crystal, symmetry, case, method, result, experiment
Cu2CdSiSSe3, Cm, -0.8% uniaxial strain parallel to [100], HSE06, theoretical lowest direct bandgap 1.706 eV; total energy per atom referenced to zero strain 0.328 meV per atom; uniaxial tensile stress (negative in compression) -0.588 GPa, -
In3AlAs2P2, Fmm2, -, r2SCAN0, theoretical lowest direct bandgap 2.243 eV, -
bismuth molybdenum nitride BiMoN3, Cmcm, -3% biaxial (001) strain at constant perpendicular cell length, r2SCAN, theoretical lowest direct bandgap 1.347 eV, -
ordered Sc0.5Ga0.5N, P4/nmm, same cell size and shape as ScInN2, SOGGA11, theoretical lowest direct bandgap 0.944 eV, -
Mg3Ga3Si2TaO14, P321, -, HSE06, theoretical lowest direct bandgap 5.600 eV, -
scandium gallium nitride Sc2GaN3, P-3m1, +1% biaxial (0001) strain at constant perpendicular cell length, HSE06, theoretical lowest direct bandgap 3.232 eV, -
ordered Ta0.5Nb0.5OBr2I, Cm, "+1.6% strain along [001], no Poisson relaxation", r2SCAN+rVV10, theoretical lowest direct bandgap 1.212 eV, -
Sr2SbSnBi, P21/m, -, HISS, theoretical lowest direct bandgap 0.515 eV, -
sodium gold arsenide Na2AuAs, Cmcm, -, N12-SX, theoretical lowest direct bandgap 0.690 eV, -
rock-salt CaO, Fm-3m, -, CAM-B3LYP, theoretical lowest direct bandgap 9.013 eV, "smallest direct gap = 6.88 eV (NaCl type, single crystal, 2 K, direct gap at X point)"
KHCl2, R-3m, same cell size and shape as TlHCl2, HSE06, theoretical lowest direct bandgap 6.521 eV, -
HfO2, C2/m, -, DD-r2SCANH, theoretical lowest direct bandgap 7.804 eV, "HfO2 (monoclinic, P21/c): smallest direct gap = 5.61 eV (powder, 300 K, diffuse reflectance)"
copper fluoride CuF3, P6_322, "biaxial ε∥ = -3%, (10-10) plane", HSE06, theoretical lowest direct bandgap 0.396 eV; total energy per atom referenced to zero strain -55.96 meV per atom; average in-plane stress (σxx + σyy)/2 (tensile > 0) -2.469 GPa, -
lead tin mercury telluride Pb2Sn2HgTe5, Cm, -, r2SCANh, theoretical lowest direct bandgap 0.900 eV, -
HfGeO4, Cmmm, -, LDA, theoretical lowest direct bandgap 1.664 eV, -
ordered PbS0.25Se0.5Te0.25, R3m, "biaxial ε∥ = +1.5%, (11-20) plane", PBEsol, theoretical lowest direct bandgap 0.357 eV, -
YAgSSe, Cmm2, +1.5% uniaxial strain along [010], LDA+SOC, theoretical lowest direct bandgap 0.740 eV, -
lead tin sulfide Pb3SnS4, R-3m, -, HSE06, theoretical lowest direct bandgap 0.536 eV, -
Sr2AsCl, R-3m, -, LDA, theoretical lowest direct bandgap 1.179 eV, -
CaRhO6Cl, P312, -, HSE06, theoretical lowest direct bandgap 2.646 eV, -
potassium lithium bismuth sulfide KLi2BiS4, I-42m, -, AK13, theoretical lowest direct bandgap 1.681 eV, -
Sc2GaAlN4, I-4, "+2.4% biaxial strain in the (001) plane, other dimensions held", BEEF-vdW, theoretical lowest direct bandgap 3.042 eV, -
ordered AgIn0.5Ga0.5Se0.5Te1.5, P1, under 4 GPa pressure, PBEsol, theoretical lowest direct bandgap 0.324 eV, -
strontium tin fluoride SrSnF6, P312, shear strain of +1.8% between the [11-20] and [1-100] directions, PBEsol, theoretical lowest direct bandgap 5.620 eV, -
ordered Mg0.6Cd0.4O, I4/mmm, same cell size and shape as Mg3Zn2O5, HSE06, theoretical lowest direct bandgap 3.766 eV, -
ordered Mg0.2Zn0.8Se0.8Te0.2, Imm2, -, PBE0, theoretical lowest direct bandgap 2.799 eV, -
ordered Cs0.5RbK0.5S, P-4m2, +1.2% uniaxial strain parallel to [100], LDA, theoretical lowest direct bandgap 1.765 eV, -
calcium tantalum oxide CaTa2O6, C2/m, -, DD-r2SCANH, theoretical lowest direct bandgap 7.100 eV, -
rubidium lithium yttrium iodide Rb2LiYI6, Fm-3m, -, DSH, theoretical lowest direct bandgap 5.341 eV, -
wurtzite AlP, P63mc, "+2% biaxial strain in the (0001) plane, other dimensions held", r2SCAN, theoretical lowest direct bandgap 2.603 eV, "unstrained AlP (cubic, F-43m): smallest direct gap = 3.6 eV (4.2 K, at Γ point)"
AuCNS, R3m, -, DD-RSH-CAM, theoretical lowest direct bandgap 3.245 eV, -
In4AlGaN6, Pm, -1% uniaxial strain along [100], HSE06, theoretical lowest direct bandgap 1.294 eV; total energy per atom referenced to zero strain 0.859 meV per atom; uniaxial tensile stress (negative in compression) -1.974 GPa, -